Computed values

Compound; Space group; Case; Method; Remark; Calculated E_gap [eV]; lab value
monoclinic Ti2Ta3Si4; P21/c; -; HSE12+SOC; -; 0.00; -
Cd2Be4Se3Te3; P3m1; -; evGW@r2SCAN; -; 1.84; -
rhombohedral TlRhSe2; R-3m; -; HSE; -; 0.00; -
B2 FeSi; -; uniaxial strain ε = -1% along [001]; N12; -; 0.00; unstrained FeSi (B20, P213): band gap 0.06 eV (approximate value)
monoclinic C6H6N2OS2; P21; -; HSE06+D3(BJ); -; 2.77; -
monoclinic Te2I; C2/m; shear strain of +2.25% between the [001] and [010] directions; HSE06+D3; -; 0.97; unstrained Te2I (phase not stated): band gap 0.69 eV (single crystal, thermal gap from conductivity, electrical conductivity vs temperature)
orthorhombic FeGaSn; Pmmm; -; HSE; "not the ground state; doubtful"; 0.00; -
tetragonal TaZn; P4/nmm; -; HSE; -; 0.00; -
orthorhombic TiNbMoCu; Pmmm; +1.5% (001) biaxial strain, out-of-plane dimension fixed; r²SCAN; -; 0.00; -
B20 MnGe; -; (111) plane strained biaxially by +2%; DFT-LDA; -; 0.00; unstrained MnGe (P213): band gap 0 eV (a metal, no gap)
monoclinic InNi3Sn3; Cm; -; PBEsol+DMFT; -; 0.00; -
TmMn2Ge2; I4/mmm; -1.5% biaxial strain in the (110) plane; HSE; -; 0.00; -
ilmenite-type LiNbO3; -; ε = +2.25% along [1-100], all other strain components zero; vdW-DF-cx; -; 3.91; unstrained LiNbO3 (R3c): band gap 4.09 eV (UV absorption edge)
trigonal BaSrLi2P2; P-3m1; -; HSE; -; 1.71; -
AgAlS2; P3m1; +4.5% shear strain between [1-100] and [0001]; TASK; -; 3.10; unstrained AgAlS2 (I-42d): band gap 3.13 eV (single crystal, room-temperature gap)
hexagonal TaAl2C2; P63/mmc; -; DFT-LDA; -; 0.00; -